Within r2SCAN meta-GGA, fluorite-type SrCl2 (space group Fm-3m) is found to have a mean atomic volume of 28.6 Å3/atom. Experiment gives it a volume of 28.23 Å³/atom (diffraction).

Within DFT (PBEsol), SnPb3Te4 (space group R3m) is found to have a mean atomic volume of 32.8 Å3/atom.

Ba2TaSnO6 (space group P4/mmm) (1 + 1 superlattice) was studied in MACE-MPA-0 (machine-learned potential), where its bulk modulus B equals 99 GPa.

Nb2CN (space group P-6m2) (1 + 1 superlattice) was studied in r2SCAN meta-GGA, where its mean atomic volume equals 11.2 Å3/atom.